compound; space group; system; lab value; theory; remark; result
stannite Cu2ZnGeSe4; -; Cu-site Ir, 1 out of 8; -; DFT-HSE06; doubtful; "cell spin magnetic moment 2 Bohr magnetons; largest atomic spin magnetic moment 1.028 Bohr magnetons"
Hf2V3Rh; R-3m; neutral V-on-Rh antisite, 24-atom cell, from the pure elements; -; DFT-HSE06; doubtful: it includes the strain energy of another functional's geometry; formation energy 2.36 eV
hexagonal MgYbGa4; No. 187; -; -; HSE12s; -; density of electronic states g(E) within roughly 0.2 eV on either side of the Fermi level 0.167 states/eV per atom
orthorhombic Sr2Sn; No. 62; -; -; HSEsol; -; computed band gap 0.58 eV
V3WAl2C2; P3m1; (11-20) surface, 5.8 Å film; -; DFT-HSE06; doubtful: it includes the strain energy of another functional's geometry; surface formation energy 2.97 J m⁻²
MgSc2SnO6; -; (10-10) thin film, ca. 9 Å thick, in the ordered crystal's own setting, outermost Sc sites occupied by In; -; DFT (LDA); -; computed lowest direct bandgap 0.922 eV
tetragonal YTi2Co2(100) surface; No. 139; 4.1 Å thick film; -; DFT-r2SCAN; -; work function φ 2.70 eV
V5Au; Cmmm; neutral V-on-Au antisite, 24-atom cell; -; HSE12s; -; density of electronic states g(E) within roughly 0.4 eV on either side of the Fermi level 0.772 states/eV per atom
orthorhombic La3AlO(100) surface; No. 63; 5.7 Å thick film; -; DFT-r2SCAN; -; "average nearest-neighbor distance 2.601 Å; distance between the top and bottom atomic planes of the slab 4.037 Å; minimum nearest-neighbour distance 2.396 Å"
orthorhombic SnBr2; No. 62; -; band gap 3.4 eV (powder, 300 K, diffuse reflectance); GW (G₀W₀@r²SCAN); -; "computed largest gap near EF 3.491 eV; computed energy gap between occupied and unoccupied states 3.491 eV"
cubic B4As3P; No. 215; -; -; GW (G₀W₀@HSE06); -; computed band gap 2.10 eV
ScVO4; Cmcm; -; -; r²SCANh; -; median optical excitation energy 7.994 eV
Sc3BC3; P4/mmm; (110) surface, 4.7 Å film; -; DFT (LDA); doubtful: it includes the strain energy of another functional's geometry; surface formation energy 1.48 J m⁻²
monoclinic TaW2S5Se; No. 8; -; -; HSE12s; -; density of electronic states g(E) within roughly 0.4 eV on either side of the Fermi level 0.305 states/eV per atom
tetragonal Pd5SnSe2; No. 139; nanosheet, 1L; -; rev-vdW-DF2; doubtful: it includes the strain energy of another functional's geometry; E_form -0.24 eV atom⁻¹
orthorhombic Hf2BN(100) surface; No. 63; 8.3 Å thick film; -; DFT-PBEsol; doubtful; density of electronic states g(E) within roughly 0.2 eV on either side of the Fermi level 0.486 states/eV per atom
Pb5Se2Te3; Immm; (100) surface, 4.4 Å film; -; HISS; doubtful: the cells may differ in a second way, such as a distortion that only some of them made, so their differences needn't come from the stated change; computed band gap 1.68 eV
tetragonal HfPd9Bi2; No. 123; neutral Pd monovacancy (site 4 of 4), supercell of 24 atoms; -; DFT-HSE06; -; density of electronic states g(E) within roughly 0.4 eV on either side of the Fermi level 0.397 states/eV per atom
cubic ordered PuSb0.25P0.75; No. 221; -; -; HSE12s; -; net spin moment 2.48 μB per atom
orthorhombic Sr2Au3AgAl4; No. 21; Al-site Cd (site 3 of 3), 1 out of 12; -; DFT (LDA); doubtful: it includes the strain energy of another functional's geometry; energy of substitution 0.55 eV
rhombohedral Ti8C4NO3; No. 166; neutral Ti monovacancy (next to 3 C, 1 N and 2 O), supercell size: 32 atoms, reference: pure elements; -; DFT-PBEsol; -; formation energy 4.50 eV
tetragonal Sc4CSn2(001) surface; No. 139; 14.8 Å thick film; -; r²SCAN+D3(BJ)-ATM; -; electron affinity (EA) 3.59 eV
MoPAs; Cmc21; -; -; MACE-MPA-0 (machine-learned potential); -; bulk modulus B 152 GPa
monoclinic Pb4SnSe5; No. 12; -; -; PET-MAD-S 1.6 (machine-learned potential); -; E_form -0.63 eV atom⁻¹